Calculated properties

formula	space group	case	method	volume per atom [Å³ per atom]	measured
Ga2Al2NAs3	P-4m2	+0.75% biaxial strain in the (001) plane	PBEsol	19.6	-
Al3Ga2P5	Cm	-1.5% [100] uniaxial strain	GFN1-xTB (tight binding)	21.6	-
C4H12Si	Pnma	under 4 GPa	r2SCAN+D3(BJ)	7.1	-
cubic ZrBaO3	Pm-3m	(110) plane strained biaxially by -1%	PBEsol	14.4	unstrained ZrBaO3 (Pm-3m): volume = 14.73 Å³/atom (diffraction)
Fe2PdB	Cmcm	-	GAM	10.9	-
Ir3Co	Pm-3m	(001) plane strained biaxially by -1.2%	r2SCAN+rVV10	13.1	-
Hf5Si3	P6_3/mcm	-	LAK	18.7	-
Ta3Si	I-4	-	HSE06	16.8	-
Sr2PtAuGa12	I4/mmm	+3% biaxial strain in the (100) plane	HSE06	20.7	-
TaLaPb2O6	R-3	-	MACE-MPA-0 (machine-learned potential)	16.0	-
PbHfMg2	P4/mmm	-	MS0	21.5	-
Pu	Fddd	(010) plane strained biaxially by +2.4%	MACE-MPA-0 (machine-learned potential)	17.9	unstrained Pu (P21/m): volume = 20.04 Å³/atom (diffraction)